Calculations on WSSe (P-3m1) with PBE+D3(BJ) yield a density of 8.777 g/cm³, a mean distance to the nearest neighbour of 2.471 Å, a lattice constant a of 3.214 Å and a lattice constant c of 24.95 Å.
Calculations on ReCrS4 (P2/m) with PBEsol yield a lattice constant a of 4.960 Å, a lattice constant b of 3.088 Å, a lattice constant c of 5.716 Å, a density of 6.951 g/cm³, a mean distance to the nearest neighbour of 2.261 Å and a β of the conventional cell of 90.19 °.
With RPBE, we obtain for hcp Nb (P63/mmc) a density of states within about 0.2 eV of the Fermi level of 1.435 states/eV per atom and a mean Fermi velocity of 4.726 10⁵ m/s.
With PW91, we obtain for NbRuRhCo (Pmmm) (+4.5% biaxial strain in the (001) plane, other dimensions held) a density of states within about 0.2 eV of the Fermi level of 1.034 states/eV per atom and a mean Fermi velocity of 3.563 10⁵ m/s.
With PBE, we obtain for IrNiGe2 (Pmc21) a density of states within about 0.2 eV of the Fermi level of 0.303 states/eV per atom.
Calculations on YVAl6 (Fmm2) with PBEsol yield a volume of 17 Å³/atom.
Calculations on NbTaN2 (Imm2) with WC (remark: doubtful) yield a density of states within about 0.2 eV of the Fermi level of 0.067 states/eV per atom.
Measurements on unstrained ZnTe (cubic, F-43m) find a band gap of 2.26 eV (300 K). Calculations on ZnTe (F-43m) (biaxially strained by -3% in the (110) plane) with GW (G₀W₀@PBE) yield a calculated band gap of 2.0 eV.
Calculations on Al5NAs4 (R3m) with PBEsol yield a calculated band gap of 0.0 eV.
With PBE, we obtain for Hf2ZrTiN4 (Cm) (+3% biaxial strain in the (010) plane) a volume of 12 Å³/atom.
When Cr2MgO4 (Fd-3m) is measured, the volume is 10.33 Å³/atom (diffraction). Calculations on spinel Cr2MgO4 with SevenNet-0 (machine-learned potential) (remark: not the ground state) yield a volume of 11 Å³/atom.
With r2SCAN, we obtain for Sn2PbBaO6 (Amm2) a lowest optical phonon at the zone centre (negative if imaginary) of -25.97 cm⁻¹.
Calculations on LiNaS2 (P63/mmc) (uniaxially strained by -1.6% along [1-100]) with PBE yield a mean electron effective mass of 0.38 m_e.
Calculations on CdBa4O5 (I4/mmm) with PBE yield a density of 5.920 g/cm³, a mean distance to the nearest neighbour of 2.499 Å, a lattice constant a of 3.922 Å, a lattice constant c of 27.05 Å and a mean distance from the Cd site to its 6 nearest neighbours of 2.619 Å.
Calculations on V6Cu6B (Fd-3m) with PBE yield a net magnetic moment of 0.0 μB/atom.
Calculations on SbGa4As5 (Cm) with GFN1-xTB (tight binding) (remark: without LO-TO splitting) yield a highest zone-center phonon frequency of 244 cm-1.
With GLLB-SC, we obtain for Ge2TeSe (Pmc21) a hole mass (harmonic mean over directions) of 0.310 m_e.
Calculations on Ni2PdIrSi4 (Pm) with PBE yield a density of states within about 0.2 eV of the Fermi level of 0.283 states/eV per atom.
With RPBE, we obtain for Cu3Au-type CdPt3 (remark: doubtful: it includes the strain energy of another functional's geometry) a formation energy of -0.2 eV/atom.
With MACE-MPA-0 (machine-learned potential), we obtain for Pb4Pd (Ccce) (uniaxially strained by +0.5% along [010]) an energy relative to the unstrained cell of 0.074 meV/atom and a uniaxial stress, positive in tension of 0.163 GPa.
Calculations on Li7InO4 (C2/m) with PBE yield a volume of 13 Å³/atom.
With PBE, we obtain for Nb4CN3 (P-3m1) a density of states within about 0.2 eV of the Fermi level of 0.309 states/eV per atom.
Calculations on SrFeRu2O6 (Fm-3m) with PBE (remark: doubtful) yield a volume of 12 Å³/atom.
Calculations on InGa2AlSb4 (Cm) (at 1.5 GPa) with PET-OMat-S (machine-learned potential) yield a volume of 31 Å³/atom.
Calculations on Al2GaPAs2 (P3m1) (ε_biax = +2% in the (0001) plane, all other strains zero) with GW (G₀W₀@PBE) yield a calculated smallest direct gap of 1.930 eV.
With MACE-MPA-0 (machine-learned potential), we obtain for Ni2Pt3Ru5 (P2/m) (remark: without LO-TO splitting) a highest zone-center phonon frequency of 216 cm-1.
Calculations on MoRuHfN3 (I4mm) (at 4 GPa) with PBEsol yield a density of states within about 0.2 eV of the Fermi level of 0.774 states/eV per atom.
With PBEsol, we obtain for TiMoRu2 (P4/mmm) a formation energy of -0.3 eV/atom.
Calculations on Ga3InSb4 (Pmm2) with PET-OMAD-S (machine-learned potential) yield a shear modulus (Hill average) of 24.17 GPa, a Young's modulus (Hill average) of 61.80 GPa, a Poisson's ratio (Hill average) of 0.279, a Vickers hardness (empirical estimate) of 3.649 GPa, a longitudinal speed of sound in a polycrystal of 3.743 km/s and a transverse speed of sound in a polycrystal of 2.074 km/s.
Calculations on AsPS4 (I-4) with LDA yield a formation energy of -0.1 eV/atom.
With PBEsol, we obtain for Si2CGe (P3m1) (uniaxially strained by +2.4% along [11-20]) a density of states within about 0.2 eV of the Fermi level of 0.177 states/eV per atom and a uniaxial stress, positive in tension of 3.013 GPa.
Calculations on MgZnO2 (R3m) with PBE+D3 yield a volume of 12 Å³/atom.